Computed values

Calculations on the Y$_{4}$RuIr$_{2}$(0001) surface in No. 166 (15.5-Å-thick slab) with BLYP yield a computed E$_{gap}$ of 0.0 eV. Measurements on bulk ScVO4 (I41/amd) find an optical gap of 3.49 eV (77 K, lowest band of the luminescence excitation spectrum). With HISS, we obtain for the ScVO$_{4}$(010) surface in No. 13 (15.6-Å-thick slab) a computed E$_{gap}$ of 4.2 eV. Calculations on the (11-20) surface of InSbSe2 in R-3m (10.4 Å film) with hybrid DFT (HSE06) yield a computed E$_{gap}$ of 0.0 eV. With DFT (r2SCAN), we obtain for the Rh$_{4}$Pt(001) surface in No. 87 (7.6-Å-thick slab) a computed E$_{gap}$ of 0.0 eV. Experiment gives Pb0.8Sn0.2Te (alloy, Fm-3m) a band gap of 0.21 eV (300 K, p-type, near-surface region, from extrapolation of capacitance curve, electrolyte capacitance-voltage). Calculations on the Pb$_{4}$SnTe$_{5}$(100) surface in No. 71 (6.8-Å-thick slab) with HSE03 (remark: doubtful: the gap is so narrow that the bands may be crossed or inverted) yield a computed E$_{gap}$ of 0.1 eV. With HISS, we obtain for In4GaTe5 in Immm a computed E$_{gap}$ of 0.0 eV. With r2SCAN+SOC, we obtain for Ti2NbPd in P4/mmm a computed E$_{gap}$ of 0.0 eV. With hybrid DFT (HSE06), we obtain for the MgHf$_{2}$Ir$_{3}$(101) surface in No. 123 (9.0-Å-thick slab) a computed E$_{gap}$ of 0.0 eV. Calculations on the CoAg$_{3}$Cu$_{2}$(11$\bar{2}$0) surface in No. 156 (8.2-Å-thick slab) with BEEF-vdW yield a computed E$_{gap}$ of 0.0 eV. With hybrid DFT (HSE06), we obtain for PbCd$_{3}$Se$_{2}$S$_{2}$ in No. 8 a computed E$_{gap}$ of 2.0 eV. With hybrid DFT (HSE06), we obtain for K$_{2}$PbMoWO$_{8}$ in No. 160 a computed E$_{gap}$ of 4.9 eV. Calculations on the Zr$_{2}$Ag$_{3}$(110) surface in No. 139 (7.1-Å-thick slab) with v2-sregTM yield a computed E$_{gap}$ of 0.0 eV. With rev-vdW-DF2, we obtain for the MgZn$_{2}$S$_{2}$Se(100) surface in No. 44 (7.8-Å-thick slab) a computed E$_{gap}$ of 2.3 eV. With r2SCAN+D3(BJ), we obtain for a sheet of TaMoS2Se2 in Pmc21 (2 layers) a computed E$_{gap}$ of 0.0 eV. With rMS-RPBEl, we obtain for the LaO$_{3}$(001) surface in No. 63 (8.3-Å-thick slab) a computed E$_{gap}$ of 0.9 eV. With TASK, we obtain for K$_{2}$CoF$_{6}$ in No. 225 a computed E$_{gap}$ of 1.1 eV. Calculations on IrPtNi$_{2}$Al$_{4}$ in No. 12 with hybrid DFT (HSE06) yield a computed E$_{gap}$ of 0.0 eV. With DFT-LDA, we obtain for the Pb$_{3}$Sn$_{2}$SeTe$_{4}$(110) surface in No. 139 (9.5-Å-thick slab) a computed E$_{gap}$ of 0.3 eV. With hybrid DFT (HSE06), we obtain for Sr2SbBr in I41/amd a computed E$_{gap}$ of 1.7 eV. With DFT (r2SCAN), we obtain for K$_{5}$PtAgO$_{2}$ in No. 123 (remark: doubtful: the gap is so narrow that the bands may be crossed or inverted) a computed E$_{gap}$ of 0.1 eV. With hybrid DFT (HSE06), we obtain for the (110) surface of Ba2SrCa in P4mm (16.9 Å film) a computed E$_{gap}$ of 0.0 eV. With DFT-LDA, we obtain for the (10-10) surface of Sn3BiTe4 in R-3m (4.0 Å film) a computed E$_{gap}$ of 0.0 eV. Calculations on the Mg$_{6}$S$_{5}$Se(010) surface in No. 12 (5.5-Å-thick slab) with hybrid DFT (HSE06) yield a computed E$_{gap}$ of 1.6 eV. Calculations on Zn$_{2}$Si$_{2}$AsP$_{3}$ in No. 5 with evGW@r2SCAN yield a computed E$_{gap}$ of 2.0 eV.